First-principles data

1. ordered MgS<sub>0.5</sub>Se<sub>0.5</sub> (space group I-42d, no. 122): r2SCAN K<sub>0</sub> 55 GPa
2. CsNa<sub>2</sub>BiBr<sub>6</sub> (space group R3, no. 146): PBEsol+D3(BJ) computed smallest valence-to-conduction band gap at the same k-point 3.545 eV
3. RaBi<sub>2</sub>O<sub>6</sub> (space group P-31m, no. 162): revPBE0 computed electronic band gap 3.40 eV
4. VMn2Al (space group I4/mmm): PBEsol (remark: doubtful) net magnetic moment μ 0.49 μB per atom [lab value: VMn2Al (L2_1, Fm-3m): saturation moment per atom 0.455 μB]
5. SnPb<sub>4</sub>SeTe<sub>4</sub> (space group C2/m, no. 12), [001] axis strained uniaxially by +2%: HSE06 computed electronic band gap 0.62 eV
6. spinel zinc gallate: PBEsol formation energy from the elements -1.86 eV atom⁻¹
7. ordered Ba<sub>0.5</sub>Sr<sub>0.5</sub>CuSi (space group P-3m1, no. 164): HSE06 computed electronic band gap 0.00 eV
8. MgZn4SSe4 (space group I-4m2), +2% uniaxial strain along [001], other dimensions held: r2SCAN lowest zone-center optical phonon frequency (negative if imaginary) 50.07 cm^-1
9. RbKAlF<sub>5</sub> (space group Pmmm, no. 47): vdW-DF3-opt2 Debye characteristic temperature from elastic data 310.6 K
10. Mo<sub>3</sub>TiC<sub>2</sub>Ge<sub>2</sub> (space group P3m1, no. 156), keeping the Nb<sub>3</sub>TiC<sub>2</sub>Ge<sub>2</sub> lattice: HSE03 computed electronic band gap 0.00 eV
11. GeSi<sub>8</sub>C (space group R3m, no. 160), under 8 GPa pressure: PBEsol (remark: without LO-TO splitting) highest Γ-point phonon frequency 753 cm^-1
12. Ni<sub>4</sub>PtAl<sub>5</sub> (space group P4/mmm, no. 123): r2SCAN-L electronic density of states near the Fermi level (within about 0.2 eV) 0.406 states/eV per atom
13. PtSeS (space group P2/m, no. 10): HSE12s computed smallest valence-to-conduction band gap at the same k-point 1.362 eV
14. Ga<sub>7</sub>P<sub>3</sub>As<sub>2</sub>Sb<sub>2</sub> (space group R3m, no. 160): PET-OMat-S (machine-learned potential) formation energy from the elements -0.26 eV atom⁻¹
15. TiNbRh<sub>2</sub>Pt<sub>2</sub>Zn<sub>2</sub> (space group C222, no. 21): PBEsol electronic density of states near the Fermi level (within about 0.2 eV) 0.363 states/eV per atom, polycrystalline shear modulus in the Voigt-Reuss-Hill approximation 83.60 GPa, Young's modulus E in the Hill approximation 223.3 GPa, Voigt-Reuss-Hill Poisson ratio ν<sub>VRH</sub> 0.336, polycrystalline P-wave velocity 5.191 km/s, polycrystalline transverse sound velocity 2.582 km/s
16. MgSc<sub>2</sub>HfN<sub>4</sub> (space group P2/m, no. 10), [100] axis strained uniaxially by +1%: PBEsol electronic density of states near the Fermi level (within about 0.2 eV) 0.042 states/eV per atom, strain energy per atom 1.306 meV atom⁻¹, σ (uniaxial, tension positive) 3.762 GPa
17. AlSnTe<sub>3</sub> (space group P-31m, no. 162): r2SCAN+rVV10 formation energy from the elements -0.28 eV atom⁻¹
18. Mo<sub>3</sub>Pt (space group P2/m, no. 10): PBEsol electronic density of states near the Fermi level (within about 0.4 eV) 0.842 states/eV per atom
19. BaCd<sub>2</sub>PtSi (space group I4mm, no. 107): PBEsol (remark: without LO-TO splitting) highest Γ-point phonon frequency 330 cm^-1
20. CdB (space group R-3m): WC electronic density of states near the Fermi level (within about 0.2 eV) 0.296 states/eV per atom, average Fermi velocity 9.107 10⁵ m/s
21. EuAgSn3 (space group I4mm): HSE06 volume per atom 28.0 Å³/atom
22. RbVTe<sub>3</sub> (space group C222<sub>1</sub>, no. 20): HSE06 volume per atom 33.2 Å³/atom
23. MgCu2SiS3Se (space group Cm): HSE06 computed smallest valence-to-conduction band gap at the same k-point 2.679 eV
24. calcium thioaluminate (space group R-3m, no. 166): LDA computed smallest valence-to-conduction band gap at the same k-point 1.455 eV [lab value: CaAl2S4 (Fddd): optical gap 4.83 eV (at 13 K, by optical absorption, on a single crystal)]